{"compound": "Hf₂LaNaO₆", "space_group": "P4/mmm", "system": "at 6 gigapascals", "method": "PBE", "relative volume change [%]": -3.275}
{"compound": "B2 AlCo", "system": "at 6 gigapascals", "method": "AM05", "calculated VBM–CBM gap [eV]": 0.00, "expt.": "AlCo (Pm-3m) at ambient pressure: band gap = 0 eV (metallic, no gap)"}
{"compound": "VS2", "space_group": "P-3m1", "method": "rVV10", "calculated VBM–CBM gap [eV]": 0.00}
{"compound": "Heusler InAg₂Li", "system": "-1% uniaxial deformation along [111]", "method": "CHGNet 0.3.0 (machine-learned potential)", "average volume per atom [Å³ per atom]": 18.4, "expt.": "unstrained InAg2Li (Fm-3m): volume = 17.72 Å³/atom (diffraction)"}
{"compound": "CoRh", "space_group": "P6̄m2", "method": "PBEsol", "mean Fermi speed [10⁵ m/s]": 3.363, "largest single-site spin moment (m_max) [μB]": 1.835}
{"compound": "Pb₂SSe", "space_group": "Amm2", "method": "rev-vdW-DF2", "calculated VBM–CBM gap [eV]": 0.71, "expt.": "PbS0.5Se0.5 (alloy, Fm-3m): band gap = 0.33 eV (300 K)"}
{"compound": "CdAu", "space_group": "P6₃/mmc", "system": "in the unit cell of AuSn", "method": "PBE", "ρλ figure of merit for basal-plane transport [10⁻¹⁶ Ω m²]": 13.54, "product of resistivity and electron mean free path along the c direction [10⁻¹⁶ Ω m²]": 14.31}
{"compound": "Hf2PtNiGe2", "space_group": "P-4m2", "method": "SevenNet-l3i5+D3(BJ) (machine-learned potential)", "Hill shear modulus [GPa]": 46.54, "VRH Young's modulus [GPa]": 127.6, "elastic stiffness coefficient c11 [GPa]": 227.8, "elastic stiffness coefficient c12 [GPa]": 118.7, "elastic stiffness coefficient c13 [GPa]": 140.9, "elastic stiffness coefficient c33 [GPa]": 233.4}